Calculated properties

LAK gives the (010) surface of Ag2ClBr [Fmm2] (11.8 Å film) an ionisation energy of 6.4 eV.
PBEsol gives In_Zn in SrZn2P2 [P-3m1] (1 of 12 replaced) a calculated occupied-unoccupied gap of 0.000 eV.
MS-PBEl predicts that Hf_Ca in ordered Ba0.5Sr0.25Ca0.25 [Cm] (1 of 9 replaced) (remark: doubtful: a missing or small moment may come from starting with too little spin, or none) has an electronic DOS in a window of about ±0.4 eV centered on the Fermi energy of 1.456 states/eV per atom.
PBEsol predicts that a (010) film of Sc5HfZn6 (about 14 Å thick ({110} on the underlying cubic axes)) has a work function Φ of 3.9 eV.
r2SCAN gives K2NiF4-type Ca2SiO4(100) surface [I4/mmm] (t_film = 8.9 Å) an ionisation energy of 4.2 eV.
r2SCAN gives Se_Te in KMgTlSiTe4 [I222] (1 of 16 replaced) an energy of substitution of -0.6 eV.
r2SCAN+SOC predicts that the (100) surface of ZrAu3 [Pmmn] (12.0 Å film) (remark: doubtful: it includes the strain energy of another functional's geometry) has a surface formation energy of 1.4 J/m^2.
When Li2BaCd2Ge2 (R-3m) is measured, a = 4.593, c = 26.119 Å (single crystal, 200 K, single-crystal X-ray diffraction). r2SCAN predicts that Li2BaCd2Ge2 [R-3m] has a unit-cell parameter a of 4.597 angstrom and a lattice parameter c of 26.25 angstrom.
HSE06 gives Au7Sb3 [P-1] an electronic DOS in a window of about ±0.4 eV centered on the Fermi energy of 0.305 states/eV per atom.
PET-OMat-S (machine-learned potential) gives Lu_Nb in Nb4O5 [P4_2/nmc] (1 of 16 replaced) an energy of substitution of -2.0 eV.
HSE06 predicts that Zn_Al in Pd2Au2Al [I4/mmm] (1 of 5 replaced) has an electronic DOS in a window of about ±0.4 eV centered on the Fermi energy of 0.230 states/eV per atom.
MS-PBEl predicts that O_i (q = 0) in TaRh7 [Fm-3m] (supercell of 32 atoms) has an electronic DOS in a window of about ±0.4 eV centered on the Fermi energy of 0.916 states/eV per atom.
HSE06 predicts that Sr3AlO [Pm-3m] has an electronic DOS in a window of about ±0.4 eV centered on the Fermi energy of 0.570 states/eV per atom and a highest Γ-point phonon frequency of the simulation cell of 228.9 cm^-1.
AM05 predicts that LaPtAuSi2 [P4/nmm] has an electronic DOS in a window of about ±0.2 eV centered on the Fermi energy of 0.315 states/eV per atom.
v2-sregTM gives YPtP [P-6m2] a calculated band-gap energy of 0.0 eV.
HSE06 predicts that Ni4TiSi3 [Cmm2] has an electronic DOS in a window of about ±0.4 eV centered on the Fermi energy of 0.278 states/eV per atom.